DFT results

Calculations on rhombohedral Ge2S3H2 (R-3, rhombohedral) (ε_biax = -0.75% in the (0001) plane) with HSE06+D3 yield an atomic volume of 22 Å³/atom.

Calculations on monoclinic ScGaTa2O8 (Cm, monoclinic) with MACE-MPA-0 (machine-learned potential) yield an atomic volume of 13 Å³/atom.

With DFT (r2SCAN), we obtain for hexagonal CeCu3B2 (P6/mmm, hexagonal) an atomic volume of 12 Å³/atom.

With rVV10, we obtain for monoclinic C20H18 (C2, monoclinic) (under an applied pressure of 1.5 GPa) an atomic volume of 8 Å³/atom. When C20H18 (C2) at ambient pressure is measured, the volume is 9.16 Å³/atom (130 K, diffraction).

With PET-MAD-S 1.6 (machine-learned potential), we obtain for tetragonal Mo2Al3 (I4/mmm, tetragonal) (ε_biax = -1.2% in the (001) plane) an atomic volume of 15 Å³/atom.

With r2SCAN+D3(BJ), we obtain for rhombohedral Pd2Te3 (R-3m, rhombohedral) an atomic volume of 23 Å³/atom.

Calculations on cubic perovskite CdTiO3 (Pm-3m, cubic) with DFT-PBEsol yield an atomic volume of 11 Å³/atom. In the lab, it shows a volume of 10.55 Å³/atom (diffraction).

With DFT (r2SCAN), we obtain for rhombohedral GeSn6C (R3m, rhombohedral) (under an applied pressure of 2 GPa) an atomic volume of 28 Å³/atom.

With DFT-PBEsol, we obtain for L10 CoPt (P4/mmm) (+1.5% biaxial strain in the (001) plane) an atomic volume of 13 Å³/atom. Measurements on unstrained CoPt (P4/mmm) find a volume of 13.34 Å³/atom (diffraction).

Calculations on cubic V6CrGe (Pm-3, cubic) (uniaxially strained by -1.2% along [001]) with MACE-MPA-0 (machine-learned potential) yield an atomic volume of 13 Å³/atom.

With r2SCAN+rVV10, we obtain for hexagonal V2MoSe6 (P-6m2, hexagonal) (uniaxially strained by +1% along [11-20]) an atomic volume of 21 Å³/atom.

Calculations on monoclinic MnTi2S4 (C2/m, monoclinic) (under an applied pressure of 2 GPa) with MACE-MPA-0 (machine-learned potential) yield an atomic volume of 17 Å³/atom.

With PET-OMAD-S+D3(BJ) (machine-learned potential), we obtain for trigonal MgCd3Zn2Te6 (P3m1, trigonal) an atomic volume of 31 Å³/atom.

With DFT (r2SCAN), we obtain for orthorhombic Sc2CrAuC (Cmmm, orthorhombic) (120° spin spiral) (remark: doubtful) an atomic volume of 16 Å³/atom.

Calculations on triclinic C20H14N2O8 (P-1, triclinic) (under an applied pressure of 4 GPa) with DFT (LDA) yield an atomic volume of 8 Å³/atom. Experimentally, C20H14N2O8 (P-1) at ambient pressure has a volume of 9.84 Å³/atom (296 K, diffraction).

Calculations on rhombohedral BaCaAsBr (R-3m, rhombohedral) with LAK yield an atomic volume of 36 Å³/atom.